Computed values

crystal  space group  case  method  remark  result  experimental value
orthorhombic gold(I) iodide  Cmme, No. 67  -  DFT (r2SCAN)  -  formation energy per atom -0.09 eV/atom  AuI (P42/ncm): formation enthalpy 0 eV/atom (298 K)
hexagonal boron nitride  P-6m2, No. 187  -  r²SCAN+D4  -  net magnetic moment μ 0.00 Bohr magnetons per atom  -
Hg2TaOF5  Amm2  -  r²SCAN+D4  -  V/N 18.6 Å³/atom  -
rhombohedral CaIr2Al  R-3m, No. 166  -  DFT (r2SCAN)  -  V/N 17.4 Å³/atom  -
triclinic HgSeO2F  P-1, No. 2  -  r²SCAN+rVV10  -  formation energy per atom -0.97 eV/atom  -
orthorhombic bismuth metasilicate  Aem2, No. 39  -  hybrid DFT (HSE06)  -  calculated smallest direct band-gap energy Eg,dir 3.70 eV  -
Pt2Be2Si  P-3m1  -  DFT (PBEsol)  -  net magnetic moment μ 0.00 Bohr magnetons per atom  -
monoclinic KCaBO3  C2/m, No. 12  -  DFT (r2SCAN)  -  optical permittivity ε_opt 2.75; wavenumber of the softest optical phonon 85 cm⁻¹; highest Γ-point phonon frequency including LO–TO splitting 1331 cm⁻¹; Pekar factor 1/ε∞ − 1/ε_0 0.247  -
tetragonal AcTeBr  P4/nmm, No. 129  -  DFT (r2SCAN)  -  formation energy per atom -2.14 eV/atom  -
monoclinic bismuth sulfochloride  P21/m, No. 11  -  optB86b-vdW  -  formation energy per atom -0.75 eV/atom  BiSCl (Pnma): formation enthalpy -207.5 kJ/mol (powder, 298 K, decomposition pressure measurements)
rhombohedral lutetium oxychloride  R-3m, No. 166  -  r²SCAN+rVV10  -  net magnetic moment μ 0.00 Bohr magnetons per atom  -
tetragonal LiSc2O3  I41/amd, No. 141  -  r²SCAN, from the optical spectrum  -  intraband plasma frequency 4.23 eV  -
rhombohedral Hg3Cd3Sb4Se12  R3, No. 146  -  DFT (r2SCAN)  -  mass per unit volume 5.43 g/cm^3; energy above the convex hull of competing phases 9 meV per atom; cohesive energy Ec 2.45 eV/atom  -
rhombohedral GaRhO3  R3m, No. 160  -  DFT (r2SCAN)  -  calculated smallest direct band-gap energy Eg,dir 2.16 eV  -
tetragonal TaNb2O3  P4/mmm, No. 123  wavelength: 633, thickness: 10  r²SCAN, from the optical spectrum  -  intraband plasma frequency 5.32 eV  -
cubic Rh2CuSb  Fm-3m, No. 225  -  r²SCAN+rVV10  the magnetic order is undecided  net magnetic moment μ 0.05 Bohr magnetons per atom  -
monoclinic LiMgF3  P21/c, No. 14  -  DFT (PBEsol)  -  formation energy per atom -3.28 eV/atom  -
hexagonal ScCd3  P63/mmc, No. 194  -  DFT (r2SCAN)  -  minimum over directions of the r2SCAN phonon-limited resistivity ρ at room temperature 18.73 uOhm cm; ρ_max/ρ_min over crystal directions in r2SCAN 1.02; phonon contribution to the resistivity at 77 K (Ziman formula, r2SCAN meta-GGA) 3.54 uOhm cm; temperature coefficient of resistivity (TCR) due to electron-phonon scattering at room temperature, calculated with r2SCAN 0.351 % per K; Drude relaxation time at room temperature 13.0 fs; Drude plasma frequency calculated with r2SCAN 4.47 eV  -
Ni2In3  P-3m1  -  a learned potential, quasi-harmonic to first order, on a structure that the potential relaxed and DFT didn't  -  thermal expansion coefficient along the c axis at room temperature from a machine-learned potential 10.6 ppm/K  -
CsCl-type YbPd  -  -  PBEsol, Reuss's bound at 300 K  -  BR (300 K, PBEsol) 77.2 GPa  bulk modulus 47.18 GPa (295 K, high-pressure X-ray diffraction)
MgPt2ZnSn2  P-4m2  wavelength: 633, thickness: 10  DFT (PBEsol)  -  C* (CIE L*C*h) 32; solar absorptance of a flat surface 26 %; T_vis (10 nm film) 59 %; hyperbolic window width ΔE 0.00 eV  -
orthorhombic K2Na(BF4)3  P212121, No. 19  -  r²SCAN+rVV10  -  energy above the convex hull of competing phases 43 meV per atom  -
trigonal Mg2Zn2Nb2O9  P-3c1, No. 165  -  r²SCAN+rVV10  -  V/N 10.8 Å³/atom  -
LiMgTcSi  P4/nmm  -  DFT (r2SCAN)  the magnetic order is undecided  maximum local magnetic moment 0.37 μ_B; magnetization 0.00 T; absolute value of the spin polarization at EF 0.0 %; energy by which FM order is favored over the best competing order -6 meV per magnetic atom  -
orthorhombic RaTe2O5  P212121, No. 19  -  G₀W₀@r²SCAN (with r²SCAN's spin-orbit coupling added)  -  calculated smallest direct gap from G0W0 with spin-orbit coupling 5.19 eV; lowest direct bandgap relative to the fundamental bandgap (one-shot GW with spin-orbit interaction) 0.05 eV  -
orthorhombic Cs2PtS2  Immm, No. 71  -  DFT (r2SCAN)  -  pressure coefficient of the mean refractive index 20.84 10⁻³ per GPa; largest stress-optical coefficient 21.94 per TPa; largest longitudinal-mode acousto-optic figure of merit 39.76 10⁻¹⁵ s³/kg; largest Brillouin scattering figure of merit n⁷p²/ρv 800.2 10⁻⁹ m² s/kg  -
monoclinic CsBrCl4  C2/m, No. 12  gap: HSE06  the Bethe-Salpeter equation (on r²SCAN's bands)  -  lowest singlet exciton binding energy from the Bethe–Salpeter equation 1.925 eV; splitting between the lowest singlet and the lowest bright exciton 1116 meV; energy difference ΔE between the first non-dark singlet state and the lowest singlet state 71 meV; total oscillator strength f_tot of the first bright exciton 5.74 per nm³; f_osc (first bright exciton, optimal polarization) 17.2 per nm³; exciton singlet–triplet splitting 820.6 meV  -
hcp TcH  -  -  DFT (r2SCAN)  -  mass per unit volume 10.31 g/cm^3; energy above the convex hull of competing phases -6 meV per atom; cohesive energy Ec 4.37 eV/atom; Fermi-level density of states 0.33 per eV per atom  -
rhombohedral zinc indium selenide  R3m, No. 160  -  r²SCAN+rVV10  -  V/N 26.1 Å³/atom  ZnIn2Se4 (I-4): volume 26.60 Å³/atom (diffraction)
hexagonal HgTaS2  P63/mmc, No. 194  -  DFT (PBEsol)  -  calculated electronic band gap 0.00 eV  -
rhombohedral Ba2Ni9B6  R-3c, No. 167  -  DFT (r2SCAN)  -  mass per unit volume 6.98 g/cm^3; energy above the convex hull of competing phases -5 meV per atom; cohesive energy Ec 5.21 eV/atom; Fermi-level density of states 0.37 per eV per atom  -
Ca4BiTe2I  Cmmm  -  r²SCAN+rVV10  -  V/N 33.3 Å³/atom  -